Relaxed structures from a DFT study of interstitial Pd in BaTiO3 (R3m)

They can include metastable forms and reference structures, such as a clean host or a free molecule. Learned potentials proposed many of the starting structures, and made any amorphous part.

A periodic cell (12 Ba, 36 O, 1 Pd and 12 Ti atoms, charge +2), relaxed in HSE06 with forces of up to 0.14 eV/Å left:
61
Lattice="-5.6797 6.5584 -4.6628 2.8399 8.198 4.6628 5.6797 6.5584 -4.6628" pbc="T T T"
Ba -0.055 9.854 -6.953
O -2.861 9.789 -6.904
O -1.31 12.257 -6.868
O 0.086 14.704 -6.882
O 2.802 9.815 -6.809
O 1.45 12.323 -6.822
Ti 0.106 13.062 -5.895
Ba -2.795 11.477 -4.687
Ba 0.003 6.564 -4.643
O -1.382 9.037 -4.55
O 4.365 9.059 -4.582
Ba 2.863 11.439 -4.629
O -2.86 6.59 -4.527
O 1.401 9.024 -4.488
O 0.023 11.436 -4.522
O 1.388 13.912 -4.51
O 4.14 13.998 -4.498
O 2.686 16.372 -4.538
Ti 0.024 9.814 -3.608
Ti 5.766 9.843 -3.623
Ti 2.755 14.705 -3.573
Ba 3.241 7.954 -2.616
Ba 5.649 13.174 -2.359
Ba -2.81 8.222 -2.299
O 7.071 10.71 -2.261
Ba -0.012 13.064 -2.272
O 1.378 5.749 -2.234
O -1.384 5.788 -2.204
O -0.014 8.205 -2.179
O -1.544 10.721 -2.165
O 1.396 10.664 -2.168
O 4.192 10.694 -2.219
O 2.794 13.078 -2.197
O -1.442 15.566 -2.229
O 1.334 15.578 -2.187
O 4.231 15.614 -2.154
Ti -2.95 11.473 -1.284
Ti 0.016 16.393 -1.254
Ti 0.028 6.432 -1.237
Ti 2.92 11.51 -1.233
Ti 5.668 16.386 -1.248
Pd 1.435 9.003 -1.036
Ba 5.66 9.792 -0.016
Ba -2.815 14.736 -0.007
O 1.413 2.519 0.098
O 0.011 4.93 0.077
O 1.422 7.37 0.116
O 4.194 7.399 0.145
O 2.838 9.824 0.134
O 4.245 12.275 0.091
O 7.021 12.285 0.084
O 5.672 14.639 0.077
O -1.455 12.438 0.164
O 1.325 12.357 0.16
Ba -0.481 10.108 0.321
Ti 5.669 13.024 1.038
Ti -0.002 13.203 1.085
Ti 2.939 8.126 1.203
Ba 2.79 11.442 2.322
O 2.784 6.575 2.42
O 1.329 9.055 2.448

A periodic cell (12 Ba, 36 O, 1 Pd and 12 Ti atoms, charge +1, net moment 1 μB), relaxed in HSE06 with forces of up to 0.10 eV/Å left:
61
Lattice="-5.6797 6.5584 -4.6628 2.8399 8.198 4.6628 5.6797 6.5584 -4.6628" pbc="T T T"
Ba 0.035 13.11 -9.274
O 2.901 9.776 -6.914
O 1.335 12.322 -6.933
Ti 3.015 8.241 -5.805
Pd -1.467 10.645 -5.829
Ti 0.133 13.09 -5.788
Ba 0.047 6.595 -4.657
O 1.332 13.962 -4.678
O 4.126 13.96 -4.662
O 2.804 16.454 -4.726
O -2.898 6.534 -4.637
O 2.777 6.534 -4.615
O -1.519 8.893 -4.597
O 4.187 8.986 -4.601
O 1.33 9.052 -4.601
Ba 2.858 11.451 -4.638
O 0.015 11.579 -4.591
Ba 0.044 16.408 -4.633
Ti -2.684 5.03 -3.562
Ti 2.929 4.997 -3.549
Ti 2.935 14.627 -3.463
Ti 0.125 9.787 -3.415
Ti 5.732 9.751 -3.401
Ba 3.254 17.826 -2.599
O -1.509 5.765 -2.367
O 4.177 5.859 -2.376
O 2.774 13.145 -2.362
O 4.213 15.482 -2.372
Ba 0.023 3.344 -2.27
O 1.306 5.797 -2.253
Ba -2.831 8.229 -2.312
O 5.626 8.245 -2.286
O -0.072 8.263 -2.314
O 1.321 10.634 -2.307
O -1.539 10.726 -2.328
O 4.137 10.684 -2.251
O 6.947 10.681 -2.28
Ba 0.02 13.102 -2.319
Ba 5.656 13.137 -2.273
O 1.341 15.615 -2.281
Ba 2.842 8.189 -2.247
Ti 0.108 16.412 -1.209
Ti 0.039 6.557 -1.132
Ti -2.719 11.435 -1.135
Ti 2.951 11.428 -1.069
O -1.451 12.291 -0.055
O -0.137 5.004 0.002
O 1.242 7.434 -0.005
Ba 0.064 9.82 0.018
O 4.182 12.321 -0.013
O 1.364 12.354 0.041
O 1.297 2.527 0.107
O 4.129 7.449 0.11
O 2.792 9.91 0.059
O 7.012 12.354 0.102
Ba 2.441 5.174 0.344
Ti 2.972 8.236 1.287
O 5.516 11.394 2.307
O 2.756 6.66 2.406
O 1.379 9.05 2.431
O 4.2 9.017 2.389

A periodic cell (12 Ba, 36 O, 1 Pd and 12 Ti atoms), relaxed in HSE06 with forces of up to 0.13 eV/Å left:
61
Lattice="-5.6797 6.5584 -4.6628 2.8399 8.198 4.6628 5.6797 6.5584 -4.6628" pbc="T T T"
Ba 0.045 13.096 -9.255
O 2.87 9.783 -6.901
O 0.116 14.95 -6.895
O 1.446 12.291 -6.848
Pd -1.84 11.11 -6.567
Ti -2.768 8.222 -5.81
Ti 0.138 13.014 -5.73
O -2.897 6.525 -4.563
O -1.459 9.028 -4.582
O 4.212 8.961 -4.617
O 1.346 9.052 -4.558
Ba 2.884 11.434 -4.629
O -0.02 11.517 -4.576
O 1.413 13.996 -4.572
O 4.171 13.97 -4.627
Ba 0.027 16.367 -4.609
O 2.77 16.466 -4.614
Ti -2.719 4.997 -3.482
Ti 0.037 9.738 -3.488
Ti 2.899 14.61 -3.464
Ti 5.777 9.742 -3.376
O 1.3 5.792 -2.381
Ba 5.66 13.119 -2.41
Ba -0.002 3.288 -2.277
O -1.476 5.741 -2.338
O 4.533 6.358 -2.328
Ba -2.812 8.201 -2.261
Ba 2.831 8.188 -2.263
O -0.059 8.28 -2.326
O 1.375 10.682 -2.265
O 4.152 10.684 -2.285
O 6.998 10.732 -2.284
Ba 0.007 13.088 -2.268
O 2.788 13.142 -2.339
O 4.244 15.519 -2.323
Ba 3.153 17.818 -2.336
O -1.531 10.722 -2.197
O 1.348 15.593 -2.19
Ti 2.817 11.323 -1.188
Ti 5.845 16.409 -1.192
Ti 0.116 6.486 -1.142
Ti -2.783 11.422 -1.012
O -0.048 4.994 -0.039
O 1.335 7.369 -0.038
Ba 0.018 9.803 0.024
O 2.798 9.895 0.022
O 4.121 12.326 -0.044
O 6.929 12.349 -0.038
Ba 2.784 14.781 -0.023
O 5.591 14.768 -0.02
O 1.366 2.505 0.119
O -1.531 12.294 0.071
O 1.313 12.324 0.066
O 4.201 7.439 0.162
Ba 2.707 4.989 0.406
Ti 5.492 13.159 0.794
Ti 2.983 8.164 1.301
O 5.418 11.201 2.333
O 2.764 6.655 2.394
O 1.376 9.047 2.39
O 4.187 8.965 2.429

A periodic cell (12 Ba, 36 O, 1 Pd and 12 Ti atoms, charge +4), relaxed in HSE06 with forces of up to 0.14 eV/Å left:
61
Lattice="-5.6797 6.5584 -4.6628 2.8399 8.198 4.6628 5.6797 6.5584 -4.6628" pbc="T T T"
Ba -0.043 9.853 -6.968
O -2.857 9.785 -6.908
O -1.312 12.251 -6.889
O 0.092 14.707 -6.902
O 2.813 9.799 -6.788
O 1.45 12.318 -6.836
Ti 0.115 13.059 -5.909
Ba -2.811 11.486 -4.695
Ba 0.017 6.577 -4.633
O -1.394 9.042 -4.571
O -4.263 9.073 -4.573
O 4.374 9.053 -4.576
Ba 2.857 11.423 -4.618
O 2.682 16.379 -4.562
O -2.847 6.581 -4.54
O 1.386 9.032 -4.461
O 0.016 11.449 -4.534
O 1.394 13.916 -4.524
O 4.155 14 -4.527
Ti -0.029 9.849 -3.63
Ti 5.779 9.795 -3.613
Ti 2.748 14.7 -3.59
Ba 3.255 7.951 -2.613
Ba -2.813 8.211 -2.303
O 7.08 10.705 -2.268
Ba -0.002 13.072 -2.268
Ba 5.65 13.166 -2.348
O -1.397 5.777 -2.214
O 1.362 5.78 -2.206
O 0.035 8.243 -2.155
O -1.524 10.707 -2.188
O 4.153 10.696 -2.188
O 2.793 13.094 -2.212
O -1.447 15.561 -2.249
O 1.342 15.584 -2.205
O 1.384 10.611 -2.129
O 4.251 15.613 -2.139
Ti -2.946 11.426 -1.277
Ti 0.048 16.409 -1.257
Ti -0.027 6.369 -1.189
Ti 2.95 11.598 -1.182
Ti 5.676 16.383 -1.237
Pd 1.411 9.014 -1.045
Ba 5.656 9.792 -0.017
Ba -2.802 14.728 0.002
O 0.008 4.937 0.077
O 4.159 7.417 0.136
O 1.385 7.452 0.079
O 2.747 9.795 0.094
O 1.343 12.331 0.132
O 4.234 12.277 0.095
O 7.024 12.279 0.072
O 5.686 14.63 0.083
O -1.443 12.445 0.159
Ba -0.509 10.129 0.363
Ti 5.712 13.037 1.047
Ti 0.001 13.212 1.071
Ti 2.977 8.103 1.309
Ba 2.798 11.44 2.334
O 2.782 6.565 2.401
O 1.354 9.042 2.432

A periodic cell (12 Ba, 36 O, 1 Pd and 12 Ti atoms, charge +4, net moment 2 μB), relaxed in HSE06 with forces of up to 0.21 eV/Å left:
61
Lattice="-5.6797 6.5584 -4.6628 2.8399 8.198 4.6628 5.6797 6.5584 -4.6628" pbc="T T T"
Ba -0.04 9.861 -6.958
O -2.862 9.783 -6.906
O -1.325 12.248 -6.895
O 0.09 14.715 -6.904
O 2.82 9.798 -6.797
O 1.44 12.322 -6.836
Ti 0.117 13.056 -5.903
Ba -2.799 11.478 -4.689
Ba -0.015 16.349 -4.669
Ba -5.628 6.525 -4.638
Ba 0.03 6.585 -4.628
O -1.402 9.034 -4.58
O 4.377 9.049 -4.584
O -4.263 9.073 -4.566
Ba 2.857 11.418 -4.623
O 2.679 16.387 -4.566
O -2.838 6.577 -4.544
O 1.381 9.039 -4.481
O 0.01 11.454 -4.533
O 1.385 13.915 -4.526
O 4.148 13.998 -4.511
Ti -0.012 9.838 -3.643
Ti 5.778 9.783 -3.603
Ti 2.753 14.691 -3.584
Ba 3.26 7.949 -2.625
Ba -2.803 8.203 -2.302
O 7.069 10.707 -2.265
Ba 0.003 13.064 -2.267
Ba 5.652 13.167 -2.337
O -1.405 5.766 -2.223
O 1.361 5.773 -2.201
O 0.011 8.247 -2.159
O -1.54 10.715 -2.18
O 4.143 10.697 -2.18
O 2.792 13.107 -2.22
O -1.451 15.563 -2.244
O 1.341 15.586 -2.205
O 1.369 10.601 -2.141
O 4.253 15.614 -2.144
Ti -2.952 11.405 -1.264
Ti 5.686 16.386 -1.256
Ti -0.03 6.354 -1.204
Ti 2.965 11.624 -1.179
Ti 0.08 16.42 -1.236
Pd 1.396 9.016 -1.06
O 1.38 7.463 0.044
O 0.005 4.944 0.077
O 4.13 7.438 0.132
O 2.728 9.8 0.06
O 1.351 12.324 0.129
O 4.228 12.275 0.093
O 7.023 12.281 0.084
O 5.693 14.628 0.082
O -1.439 12.443 0.161
Ba -0.514 10.128 0.367
Ti 5.726 13.045 1.062
Ti 0.022 13.208 1.065
Ti 2.988 8.094 1.368
O 2.776 6.57 2.407
O 1.366 9.041 2.403
Ba 2.806 11.446 2.35

A periodic cell (12 Ba, 36 O, 1 Pd and 12 Ti atoms, charge +4, net moment 2 μB), relaxed in DD-RSH-CAM with forces of up to 0.15 eV/Å left:
61
Lattice="-5.6797 6.5584 -4.6628 2.8399 8.198 4.6628 5.6797 6.5584 -4.6628" pbc="T T T"
Ba -0.035 9.842 -6.977
O -2.865 9.795 -6.93
O -1.319 12.241 -6.911
O 1.434 12.325 -6.852
O 0.095 14.714 -6.914
O 1.431 17.255 -6.938
O 2.803 9.782 -6.745
Ti 0.115 13.054 -5.915
Ba 0.014 6.583 -4.648
O -1.436 9.057 -4.598
Ba 2.855 11.418 -4.628
O -0.005 11.476 -4.569
O 2.709 16.362 -4.564
O 2.852 6.43 -4.55
O -2.836 6.575 -4.548
O 4.37 9.044 -4.548
O 1.407 13.908 -4.546
O 4.163 14.006 -4.538
O 1.323 9.056 -4.314
Ti -0.143 9.91 -3.664
Ti 5.778 9.757 -3.604
Ti 2.756 14.695 -3.597
Ba 3.257 7.946 -2.575
Ba 5.669 13.188 -2.358
Ba -2.85 8.192 -2.309
O -2.867 13.097 -2.272
Ba -0.003 13.121 -2.28
O -1.438 15.556 -2.261
O -1.408 5.77 -2.204
O 1.321 5.811 -2.204
O -1.471 10.675 -2.202
O 4.111 10.707 -2.19
O 2.801 13.107 -2.208
O 1.328 15.595 -2.226
O 0.007 8.258 -2.141
O 1.374 10.62 -2.119
O 4.252 15.62 -2.106
Ti -2.928 11.446 -1.309
Ti 0.019 16.409 -1.297
Ti 5.705 16.36 -1.212
Ti -0.034 6.311 -1.141
Ti 3.007 11.637 -1.127
Pd 1.401 9.018 -1.019
Ba 2.835 4.95 -0.062
Ba 5.662 9.794 -0.032
Ba -2.794 14.715 -0.03
O 1.4 2.506 0.077
O 0.001 4.914 0.083
O 1.411 7.424 0.098
O 4.191 7.403 0.128
O 2.777 9.791 0.122
O 1.345 12.331 0.113
O 4.259 12.291 0.088
O 7.045 12.277 0.057
O -1.412 12.436 0.158
Ba -0.48 10.118 0.418
Ti 5.762 13.041 1.055
Ti 0.019 13.223 1.065
Ti 2.971 8.113 1.211
Ba 2.781 11.416 2.317
O 1.334 9.04 2.484

A periodic cell (12 Ba, 36 O, 1 Pd and 12 Ti atoms, charge +3, net moment 1 μB), relaxed in DD-RSH-CAM with forces of up to 0.11 eV/Å left:
61
Lattice="-5.6797 6.5584 -4.6628 2.8399 8.198 4.6628 5.6797 6.5584 -4.6628" pbc="T T T"
O -2.674 9.837 -6.894
O -1.363 12.334 -6.894
O 1.429 12.339 -6.943
O -0.038 14.717 -6.848
Ti -0.035 13.133 -5.952
Ti 2.765 8.029 -5.672
Ba 2.825 11.488 -4.659
O -2.792 6.562 -4.585
O 2.881 6.58 -4.566
O -1.358 9.001 -4.582
O 1.428 9.012 -4.584
O -0.002 11.388 -4.586
Ba -2.802 11.471 -4.625
O 1.358 13.917 -4.553
O 4.105 13.933 -4.559
O 2.71 16.339 -4.581
O 1.45 18.922 -4.573
O 4.263 9.074 -4.542
Ti 0.004 9.812 -3.676
Ti -2.935 5.063 -3.585
Ti 2.677 14.689 -3.621
Ti 5.599 9.862 -3.531
Ba -2.917 8.223 -2.375
Ba 5.569 13.12 -2.352
Ba 2.859 18.015 -2.364
O -2.788 3.277 -2.278
O -0.058 8.097 -2.278
Ba 2.792 8.179 -2.26
O -1.604 10.726 -2.277
Ba -0.082 13.061 -2.335
O -1.387 5.69 -2.224
O 1.405 5.814 -2.161
O 1.382 10.642 -2.246
O 4.151 10.67 -2.188
O 7.022 10.742 -2.177
O 2.769 13.06 -2.237
O 1.452 15.543 -2.232
O -1.276 15.658 -2.158
O 4.37 15.661 -2.171
Ba 0.489 3.457 -1.973
Ti -0.048 6.524 -1.28
Ti 2.722 11.446 -1.322
Ti -2.999 11.48 -1.275
Ti 0.144 16.319 -1.27
Ba -0.447 9.629 -0.326
Ba 0.016 0.071 -0.022
Ba 5.573 9.83 0.019
Ba 2.855 14.661 0.045
O 1.394 7.424 0.135
O 4.156 7.397 0.12
O 1.409 12.282 0.099
O -1.342 12.355 0.147
O 1.346 2.539 0.241
O -0.039 4.908 0.154
O 2.761 9.862 0.153
O 4.4 12.367 0.195
Ti 2.747 8.046 1.119
Ti 5.781 13.037 1.104
Pd 1.379 10.669 1.266
O 2.773 6.592 2.413
O 1.436 9.075 2.453

A periodic cell (12 Ba, 36 O, 1 Pd and 12 Ti atoms, charge +2), relaxed in DD-RSH-CAM with forces of up to 0.14 eV/Å left:
61
Lattice="-5.6797 6.5584 -4.6628 2.8399 8.198 4.6628 5.6797 6.5584 -4.6628" pbc="T T T"
Ba -0.057 9.855 -6.961
O -2.861 9.779 -6.909
O -1.29 12.263 -6.858
O 0.092 14.691 -6.873
O 2.802 9.8 -6.805
O 1.463 12.324 -6.823
Ti 0.125 13.065 -5.895
Ba -2.779 11.477 -4.699
Ba -0.001 6.563 -4.649
O -1.368 9.044 -4.553
O 4.375 9.066 -4.572
Ba 2.87 11.441 -4.636
O -2.861 6.595 -4.527
O 1.407 9.02 -4.489
O 0.035 11.422 -4.521
O 1.385 13.909 -4.509
O 4.125 14.004 -4.489
O 2.676 16.364 -4.532
Ti 0.038 9.806 -3.612
Ti 5.774 9.856 -3.635
Ti 2.744 14.707 -3.573
Ba 3.254 7.952 -2.608
Ba 5.635 13.187 -2.366
Ba -2.795 8.232 -2.298
O 7.065 10.715 -2.271
Ba -0.012 13.054 -2.269
O 1.379 5.742 -2.234
O -1.374 5.792 -2.202
O 0.005 8.199 -2.174
O -1.565 10.735 -2.154
O 1.402 10.651 -2.16
O 4.186 10.703 -2.217
O 2.789 13.069 -2.195
O -1.446 15.567 -2.229
O 1.324 15.578 -2.189
O 4.237 15.62 -2.153
Ti -2.967 11.484 -1.291
Ti 0.006 16.385 -1.261
Ti 0.038 6.431 -1.246
Ti 2.919 11.51 -1.235
Ti 5.662 16.389 -1.249
Pd 1.431 9.002 -1.031
Ba 5.652 9.786 -0.024
Ba -2.82 14.744 -0.005
O 1.418 2.526 0.095
O 0.019 4.93 0.07
O 1.428 7.378 0.11
O 2.826 9.808 0.13
O 4.242 12.269 0.088
O 7.016 12.28 0.082
O 5.669 14.626 0.091
O 4.189 7.399 0.164
O 1.316 12.366 0.164
O -1.45 12.454 0.174
Ba -0.489 10.117 0.316
Ti 5.655 13.014 1.029
Ti -0.002 13.217 1.087
Ti 2.937 8.125 1.204
Ba 2.777 11.438 2.312
O 2.772 6.576 2.419
O 1.324 9.053 2.46

A periodic cell (12 Ba, 36 O, 1 Pd and 12 Ti atoms, charge +1, net moment 1 μB), relaxed in DD-RSH-CAM with forces of up to 0.18 eV/Å left:
61
Lattice="-5.6797 6.5584 -4.6628 2.8399 8.198 4.6628 5.6797 6.5584 -4.6628" pbc="T T T"
Ba 0.036 13.106 -9.274
O 2.896 9.755 -6.901
O 1.335 12.328 -6.934
Ti 3.028 8.241 -5.796
Pd -1.457 10.65 -5.821
Ti 0.145 13.094 -5.791
Ba 0.05 6.602 -4.66
O 1.336 13.962 -4.682
O 4.119 13.958 -4.664
O 2.808 16.471 -4.733
O -2.894 6.526 -4.64
O 2.777 6.533 -4.614
O -1.525 8.885 -4.61
O 4.189 8.982 -4.597
O 1.33 9.052 -4.592
Ba 2.859 11.445 -4.641
O 0.026 11.586 -4.596
Ba 0.048 16.416 -4.638
Ti -2.683 5.037 -3.571
Ti 2.928 5.005 -3.554
Ti 2.933 14.619 -3.46
Ti 5.734 9.75 -3.397
Ti 0.134 9.786 -3.409
Ba 3.253 17.823 -2.59
O -1.516 5.763 -2.376
O 4.169 5.853 -2.377
O 2.773 13.141 -2.368
O 4.202 15.476 -2.385
Ba 0.026 3.35 -2.27
Ba -2.829 8.239 -2.319
O 5.625 8.241 -2.282
O -0.077 8.264 -2.318
O 1.317 10.631 -2.308
O -1.536 10.729 -2.328
O 6.947 10.681 -2.292
Ba 0.014 13.098 -2.329
Ba 5.655 13.138 -2.273
O 1.336 15.609 -2.286
O 1.298 5.801 -2.25
Ba 2.841 8.193 -2.24
O 4.133 10.686 -2.241
Ti 0.111 16.405 -1.216
Ti 0.03 6.562 -1.134
Ti -2.712 11.44 -1.142
Ti 2.953 11.428 -1.063
O -1.453 12.286 -0.051
O -0.132 5.003 -0.002
O 1.23 7.424 -0.015
Ba 0.069 9.814 0.019
O 4.178 12.321 -0.013
O 1.359 12.354 0.039
O 1.286 2.527 0.117
O 4.12 7.46 0.119
O 2.792 9.912 0.066
O 7.004 12.36 0.104
Ba 2.445 5.178 0.344
Ti 2.98 8.246 1.3
O 5.528 11.386 2.323
O 2.758 6.658 2.4
O 1.383 9.047 2.437
O 4.202 9.021 2.394

A periodic cell (12 Ba, 36 O, 1 Pd and 12 Ti atoms), relaxed in DD-RSH-CAM with forces of up to 0.16 eV/Å left:
61
Lattice="-5.6797 6.5584 -4.6628 2.8399 8.198 4.6628 5.6797 6.5584 -4.6628" pbc="T T T"
Ba 0.045 13.092 -9.222
O 2.861 9.786 -6.906
O 0.108 14.956 -6.913
O 1.456 12.289 -6.83
Pd -1.914 11.095 -6.622
Ti -2.779 8.197 -5.794
Ti 0.162 13.002 -5.703
O -1.449 9.035 -4.586
O 4.215 8.963 -4.638
O 1.345 9.056 -4.555
Ba 2.9 11.431 -4.625
O -0.008 11.521 -4.57
O 1.412 14 -4.572
O 4.159 13.982 -4.615
Ba 0.028 16.361 -4.607
O 2.761 16.484 -4.613
O -2.898 6.52 -4.545
Ba -2.953 11.549 -4.244
Ti -2.719 4.993 -3.465
Ti 0.044 9.732 -3.491
Ti 2.895 14.615 -3.45
Ti 5.793 9.747 -3.377
O 1.284 5.806 -2.41
Ba 5.672 13.118 -2.446
Ba 0.013 3.287 -2.28
O -1.475 5.737 -2.334
O 4.548 6.327 -2.271
Ba -2.808 8.206 -2.253
Ba 2.854 8.179 -2.256
O -0.063 8.282 -2.328
O 1.382 10.679 -2.263
O 4.152 10.686 -2.287
O 7 10.726 -2.299
O 2.791 13.145 -2.347
O 4.234 15.525 -2.332
Ba 3.136 17.829 -2.315
O -1.538 10.732 -2.185
Ba 0.01 13.085 -2.247
O -1.503 15.505 -2.212
O 1.346 15.575 -2.176
Ti 0.123 6.489 -1.164
Ti 2.822 11.318 -1.194
Ti 5.855 16.419 -1.198
Ti -2.786 11.432 -1.003
O -0.038 5 -0.059
O 1.331 7.364 -0.058
O 4.12 12.331 -0.06
O 6.914 12.361 -0.072
Ba 0.024 9.803 0.015
O 2.81 9.906 0.016
Ba 2.774 14.784 -0.022
O 5.602 14.789 -0.039
O 1.374 2.498 0.122
O -1.548 12.297 0.076
O 1.306 12.328 0.08
O 4.202 7.447 0.188
Ti 5.486 13.179 0.74
Ti 2.986 8.165 1.317
O 5.412 11.143 2.348
O 2.759 6.66 2.384
O 1.375 9.056 2.383

A periodic cell (12 Ba, 36 O, 1 Pd and 12 Ti atoms, charge +4), relaxed in DD-RSH-CAM with forces of up to 0.27 eV/Å left:
61
Lattice="-5.6797 6.5584 -4.6628 2.8399 8.198 4.6628 5.6797 6.5584 -4.6628" pbc="T T T"
Ba -0.049 9.857 -6.965
O -2.859 9.782 -6.912
O -1.299 12.251 -6.881
O 0.101 14.701 -6.899
O 2.819 9.786 -6.782
O 1.458 12.32 -6.837
Ti 0.126 13.059 -5.916
Ba -2.793 11.483 -4.7
Ba 0.014 6.583 -4.645
O -1.385 9.043 -4.568
O 4.382 9.056 -4.568
Ba 2.864 11.424 -4.628
O 2.682 16.372 -4.565
O -2.842 6.583 -4.546
O 1.387 9.032 -4.455
O 0.029 11.446 -4.531
O 1.39 13.914 -4.532
O 4.14 14.002 -4.521
Ti 5.787 9.799 -3.623
Ti -0.023 9.852 -3.641
Ti 2.736 14.699 -3.597
Ba 3.274 7.941 -2.609
Ba 5.641 13.17 -2.353
Ba -2.813 8.21 -2.312
O 7.073 10.701 -2.276
Ba -0.006 13.076 -2.275
O -1.39 5.785 -2.217
O 1.356 5.777 -2.205
O -1.537 10.712 -2.181
O 4.137 10.707 -2.178
O 2.784 13.095 -2.214
O -1.448 15.564 -2.246
O 1.335 15.588 -2.209
O 0.05 8.243 -2.146
O 1.385 10.605 -2.118
O 4.26 15.615 -2.135
Ti -2.964 11.43 -1.292
Ti 0.045 16.408 -1.261
Ti -0.024 6.364 -1.192
Ti 2.939 11.61 -1.184
Ti 5.677 16.381 -1.24
Pd 1.407 9.012 -1.034
Ba 5.655 9.788 -0.021
Ba -2.8 14.724 0.013
O 1.416 2.518 0.084
O 0.011 4.934 0.072
O 1.389 7.451 0.077
O 2.736 9.783 0.094
O 1.342 12.343 0.137
O 4.231 12.277 0.094
O 7.021 12.273 0.065
O 5.685 14.618 0.091
O 4.148 7.424 0.153
O -1.426 12.451 0.165
Ba -0.508 10.13 0.368
Ti 5.707 13.024 1.037
Ti 0.003 13.229 1.071
Ti 2.969 8.103 1.319
Ba 2.79 11.441 2.335
O 2.777 6.562 2.406
O 1.359 9.038 2.445

A periodic cell (12 Ba, 36 O, 1 Pd and 12 Ti atoms, charge +4, net moment 2 μB), relaxed in DD-RSH-CAM:
61
Lattice="-5.6797 6.5584 -4.6628 2.8399 8.198 4.6628 5.6797 6.5584 -4.6628" pbc="T T T"
Ba -0.027 9.853 -6.968
O -2.856 9.769 -6.924
O -1.319 12.237 -6.908
O 0.098 14.688 -6.903
O 2.853 9.801 -6.801
O 1.455 12.311 -6.841
Ti 0.136 13.058 -5.915
Ba -2.8 11.497 -4.707
O 2.882 6.436 -4.57
Ba 0.042 6.63 -4.619
O -1.4 9.032 -4.597
O 4.39 9.044 -4.575
O -4.247 9.06 -4.58
Ba 2.893 11.44 -4.638
O 2.656 16.4 -4.586
O -2.81 6.544 -4.539
O -0.008 11.451 -4.538
O 1.354 13.909 -4.538
O 4.083 14.018 -4.477
O 1.391 9.085 -4.436
Ti -0.06 9.83 -3.663
Ti 5.811 9.796 -3.642
Ti 2.698 14.685 -3.58
Ba 3.262 7.964 -2.598
Ba 5.639 13.185 -2.368
Ba -0.011 3.271 -2.297
Ba -2.787 8.177 -2.302
O 7.055 10.689 -2.27
Ba -0.044 13.093 -2.279
O 1.389 5.746 -2.228
O -1.365 5.758 -2.22
O -0.001 8.198 -2.167
O -1.536 10.707 -2.174
O 2.766 13.156 -2.21
O -1.453 15.549 -2.234
O 1.331 15.587 -2.224
O 1.362 10.61 -2.134
O 4.012 10.686 -2.133
O 4.284 15.649 -2.099
Ti -2.977 11.372 -1.263
Ti 0.036 16.406 -1.283
Ti 0.052 6.396 -1.236
Ti 5.724 16.407 -1.244
Ti 2.949 11.732 -1.112
Pd 1.383 8.996 -1.048
Ba 5.64 9.795 -0.022
Ba -2.775 14.71 0.019
O 0.021 4.913 0.078
O 1.362 7.406 0.075
O 4.112 7.47 0.146
O 2.723 9.811 0.088
O 1.384 12.275 0.095
O 4.244 12.312 0.084
O 7.036 12.28 0.068
O -1.389 12.433 0.18
Ba -0.529 10.079 0.375
Ti 5.763 13.07 1.063
Ti 0.036 13.196 1.077
Ti 2.917 8.047 1.352
O 2.774 6.551 2.408
O 1.383 9.057 2.405

A periodic cell (12 Ba, 36 O and 12 Ti atoms), relaxed in DD-RSH-CAM with forces of up to 0.17 eV/Å left:
60
Lattice="-5.6797 6.5584 -4.6628 2.8399 8.198 4.6628 5.6797 6.5584 -4.6628" pbc="T T T"
O -2.864 9.783 -6.886
O 2.819 9.784 -6.888
Ba 0.067 9.866 -6.931
O 1.357 12.32 -6.881
O -0.022 14.745 -6.914
Ti -2.683 8.274 -5.815
Ti 2.988 8.273 -5.817
Ti 0.155 13.154 -5.778
O -2.863 6.51 -4.554
O 2.817 6.512 -4.559
Ba -5.615 6.575 -4.597
Ba 0.063 6.581 -4.598
O -1.482 8.988 -4.629
O 1.361 9.037 -4.55
O 4.201 8.984 -4.628
Ba -2.761 11.495 -4.601
O -0.018 11.463 -4.58
Ba 2.911 11.482 -4.6
O 1.355 13.922 -4.638
O 4.197 13.971 -4.561
Ba 0.061 16.392 -4.595
O 2.814 16.455 -4.636
Ti -2.691 4.995 -3.489
Ti 2.986 4.994 -3.493
Ti 5.831 9.864 -3.454
Ti 0.156 9.866 -3.448
Ti 2.988 14.693 -3.371
Ba 0.064 3.292 -2.269
O -1.481 5.705 -2.295
O 4.191 5.708 -2.301
Ba -2.766 8.207 -2.269
O -0.024 8.185 -2.253
Ba 2.91 8.211 -2.267
O 1.356 10.641 -2.308
O 7.034 10.639 -2.31
Ba 0.066 13.11 -2.263
Ba 5.747 13.113 -2.264
O 2.817 13.176 -2.304
O 4.201 15.556 -2.295
O 1.355 5.757 -2.224
O -1.485 10.692 -2.227
O 4.197 10.697 -2.23
O 1.366 15.606 -2.235
Ti 0.156 6.586 -1.112
Ti -2.689 11.414 -1.042
Ti 2.991 11.409 -1.042
O 1.359 7.365 0.026
O 2.815 9.896 0.028
O -1.478 12.279 0.037
O 4.197 12.278 0.035
O 1.359 2.483 0.111
O -0.019 4.909 0.075
O 4.201 7.415 0.1
Ba 0.067 9.832 0.067
O 1.363 12.325 0.101
O 7.037 12.323 0.095
Ti 2.991 8.132 1.294
O 2.815 6.616 2.362
O 1.365 9.044 2.429
O 4.202 8.996 2.369
